{"compound": "orthorhombic Ti6Fe5Al intermetallic", "space_group": "Immm", "system": "under 12 GPa", "method": "r2SCAN meta-GGA", "mean atomic volume [Å3/atom]": 12.5}
{"compound": "monoclinic C2H4N2Te2", "space_group": "P21/c", "method": "r2SCAN+D3(BJ)", "mean atomic volume [Å3/atom]": 16.0}
{"compound": "triclinic C7H5Br2NO2", "space_group": "P-1", "system": "under 3 GPa", "method": "SevenNet-l3i5+D3(BJ) (machine-learned potential)", "remark": "doubtful: it relaxed to a cell whose proportions differ from the given one's by over 8%", "mean atomic volume [Å3/atom]": 10.3, "measured": "C7H5Br2NO2 (P-1) at ambient pressure: volume = 12.35 Å³/atom (293 K, diffraction)"}
{"compound": "tetragonal Ta8Ru intermetallic", "space_group": "I4/mmm", "system": "biaxially strained by +3% in the (100) plane", "method": "DFT (PBEsol)", "mean atomic volume [Å3/atom]": 17.6}
{"compound": "tetragonal Au2KPO4", "space_group": "I-42m", "method": "SevenNet-0 (machine-learned potential)", "mean atomic volume [Å3/atom]": 15.3}
{"compound": "Mn3Fe3Pt2Ni2", "space_group": "P4mm", "method": "HSE06 hybrid DFT", "remark": "doubtful: it relaxed to a cell whose proportions differ from the given one's by over 8%", "mean atomic volume [Å3/atom]": 13.7}
{"compound": "tetragonal ZrSr2O2S2", "space_group": "I4/mmm", "method": "SevenNet-0 (machine-learned potential)", "mean atomic volume [Å3/atom]": 19.6}
{"compound": "HfTiPd2Ni2Al2", "space_group": "Pmn21", "system": "+2% biaxial strain in the (001) plane", "method": "PET-MAD-S 1.6 (machine-learned potential)", "mean atomic volume [Å3/atom]": 14.7}
{"compound": "hexagonal hafnium germanide (Hf5Ge3)", "space_group": "P63/mcm", "system": "biaxially strained by -1% in the (0001) plane", "method": "r2SCAN meta-GGA", "mean atomic volume [Å3/atom]": 18.6}
{"compound": "monoclinic In6AuNiCoPd", "space_group": "Pm", "system": "biaxially strained by +1.5% in the (001) plane", "method": "DFT (PBEsol)", "mean atomic volume [Å3/atom]": 19.3}
{"compound": "monoclinic zirconium tantalum molybdenum carbide (ZrTa2Mo2C5)", "space_group": "C2/m", "system": "biaxially strained by +1% in the (100) plane", "method": "DFT (PBEsol)", "mean atomic volume [Å3/atom]": 11.2}
{"compound": "1T-TiSe2", "method": "rev-vdW-DF2", "mean atomic volume [Å3/atom]": 21.5, "measured": "volume = 21.80 Å³/atom (diffraction)"}
{"compound": "monoclinic Si4AsN3O2", "space_group": "Cc", "system": "P1 ordered phase, 31% dissimilar pairs", "method": "DFT (PBEsol)", "mean atomic volume [Å3/atom]": 13.3}
{"compound": "tetragonal MnCo2Al3 intermetallic", "space_group": "P4/mmm", "method": "DFT (PBEsol)", "mean atomic volume [Å3/atom]": 11.7}
{"compound": "Co3Al4", "space_group": "I4/mmm", "method": "DFT (PBEsol)", "mean atomic volume [Å3/atom]": 12.3}
{"compound": "hexagonal MoNi7 intermetallic", "space_group": "P-6m2", "system": "biaxially strained by +1% in the (0001) plane", "method": "DFT (PBEsol)", "mean atomic volume [Å3/atom]": 11.1}